Calculated properties

[HSEsol] B31 nickel monosilicide(001) slab, 13.8 Å film: calculated E_g = 0.00 eV [experimental value: bulk NiSi (Pnma): band gap 0 eV (a metal, no gap)]
[HISS+SOC] ScAgSe2(100) slab [P212121], 9.9 Å film: calculated E_g = 2.24 eV
[PBEsol+DMFT] CsCuF3 [I4/mcm]: calculated E_g = 5.14 eV
[PBEsol] dicobalt nitride (Co2N), (100)-oriented film, about 8 Å thick, with Zn for the outermost Co: calculated E_g = 0.00 eV
[r2SCAN] VCo8(110) slab [I4/mmm], 15.7 Å film (remark: doubtful): calculated E_g = 0.00 eV
[HSE06] CaRhSi(100) slab [P4/nmm], 6.1 Å film: calculated E_g = 0.00 eV
[PBEsol] ScNi [Pm-3m], (110) surface, 4.4 Å film: calculated E_g = 0.00 eV
[PBEsol] Ti3Rh4Au(10-10) slab [R-3m], 6.3 Å film: calculated E_g = 0.00 eV
[r2SCAN] PdCo3SiGe3 [Cm]: calculated E_g = 0.00 eV
[HSE06] HfZrMo4O16 [C2]: calculated E_g = 4.39 eV
[PBEsol] La2Co3RhPt6 [C2/m] (remark: not the ground state): calculated E_g = 0.00 eV
[r2SCAN] SrAg2GaS4(100) slab [I-42m], 6.7 Å film: calculated E_g = 0.00 eV
[HSE06] Au4Ag5In(100) slab [C2/m], 14.5 Å film: calculated E_g = 0.00 eV
[r²SCAN+D3(BJ)] Sc2Sb2Se3S3 [Pm]: calculated E_g = 0.81 eV
[PBEsol] LaPTe [Pnma]: calculated E_g = 0.00 eV
[PBEsol] La3NPBi [P21/m], (001) surface, 9.3 Å film: calculated E_g = 0.00 eV
[HSE06] Hf2CoN2 [I4/mmm]: calculated E_g = 0.00 eV
[evGW0@r²SCAN] HfSeH2 [R3m]: calculated E_g = 1.51 eV
[r²SCAN+D3(BJ)-ATM] InGa3PAs3 [P1], (010) surface, 4.0 Å film: calculated E_g = 1.94 eV
[PBEsol+SOC] HfNb6Mo2, (001) film, about 9 Å thick (on the ordered crystal's own axes), with Ta for the outermost Nb: calculated E_g = 0.00 eV
[evGW@r²SCAN] Be3Zn2CdSe3Te3 [P31m]: calculated E_g = 2.94 eV
[HSE06] Ni3Sn2 [R-3m]: calculated E_g = 0.00 eV
[HSE06] NbVRh2In [I4mm]: calculated E_g = 0.00 eV
[HSE06] Ir6NiGa5, (001)-oriented film, about 13 Å thick ({110} on the underlying cubic axes), with Al for the outermost Ga: calculated E_g = 0.00 eV
[r2SCAN] Rb3TeF [Pm-3m]: calculated E_g = 2.79 eV
[HSE06] GaAlSbAs [P1]: calculated E_g = 0.83 eV
[HSE06+D3] Na2HfI6 [R-3]: calculated E_g = 3.18 eV
[LDA] TiSi3C4(010) slab [Cm], 7.8 Å film: calculated E_g = 1.07 eV
[CAM-B3LYP] InAl4As2Sb3 [Cm]: calculated E_g = 4.35 eV
[HSE06] ruthenium monoboride (RuB) [Immm], (010) surface plane, 7.4 Å film: calculated E_g = 0.00 eV
[HSE06] scandium tantalate (ScTaO4) [Cmmm]: calculated E_g = 4.12 eV
[HSE12s] YIrSi3(100) slab [I4mm], 4.2 Å film: calculated E_g = 0.00 eV